According to LDA, hexagonal RuZr2B (P6_3/mmc, no. 194) has a density of states within about 0.2 eV of the Fermi energy of 0.852 states/eV per atom.
At the SevenNet-l3i5 (machine-learned potential) level, tetragonal VZrC2 (P4/mmm, no. 123) shows a formation energy per atom of -0.38 eV/atom.
At the GGA-PBE level, fluorite-type ScH2 (Fm-3m) shows a V/N of 9.1 Å3/atom. As measured, ScH2 (Fm-3m) has a volume of 9.12 Å³/atom (diffraction).
At the GGA-PBEsol level, monoclinic CaCN2 (calcium cyanamide) (C2/m, no. 12) shows an elastic constant C11 of 103.0 GPa, an elastic constant C12 of 38.43 GPa, an elastic constant C13 of 56.80 GPa, an elastic constant C33 of 212.6 GPa and an elastic constant C44 of 6.71 GPa.
According to HSE06@PBE, trigonal ordered Mg0.5Cd0.5Te (P3m1, no. 156) has a computed lowest direct band-gap energy E_dir of 2.091 eV.
According to GGA-PBEsol, cubic PtWGe2 (Fm-3m, no. 225) has a room-temperature resistivity of 13.6 μΩ·cm.
According to GGA-PBEsol, tetragonal ZrGeSb (P4/nmm, no. 129) has a V/N of 20.6 Å3/atom.
At the LDA level, KBiS2 (R-3m) shows a computed lowest direct band-gap energy E_dir of 1.610 eV. Measurements on KBiS2 (alloy, Fm-3m) find a band gap of 1.23 eV (diffuse reflectance).
At the GGA-PBEsol level, trigonal TaNb2C3 (P-3m1, no. 164) shows a resistivity–mean free path product in the basal plane of 7.824 10⁻¹⁶ Ω m², a ρλ product along [001] of 8.098 10⁻¹⁶ Ω m², a Poisson's ratio (Hill) of 0.228, a longitudinal wave velocity of the polycrystalline aggregate of 7.811 km s⁻¹, an aggregate shear-wave velocity VS of 4.638 km s⁻¹ and a θD from elastic constants of 687.6 K.
At the LDA level, cubic Ca4SeO3 (Pm-3m, no. 221) shows an aggregate shear-wave velocity VS of 4.161 km s⁻¹ and a θD from elastic constants of 539.3 K.
According to GGA-PBEsol, orthorhombic Mo3Ti (Cmmm, no. 65) has a density of states within about 0.2 eV of the Fermi energy of 0.875 states/eV per atom, an average band velocity magnitude at EF of 4.448 10⁵ m/s, a shear modulus (VRH average) of 96.04 GPa, a Young's modulus (Voigt–Reuss–Hill average) of 253.0 GPa, a Poisson's ratio (Hill) of 0.317 and a longitudinal wave velocity of the polycrystalline aggregate of 6.288 km s⁻¹.
At the PET-OMAD-S (machine-learned potential) level, marcasite-type OsAs2 shows a K0 of 161 GPa.